r2SCAN0 gives MgTa2O6 (P42/mnm) a lattice constant a of 4.696 Å and a lattice constant c of 9.156 Å. In the lab, it shows a = 4.719, c = 9.2 Å (tri-rutile, powder, diffraction).
r2SCANh gives sillenite-type bismuth silicon oxide a lattice constant a of 10.127 Å. Experimentally, it has a = 10.104 Å (sillenite, single crystal).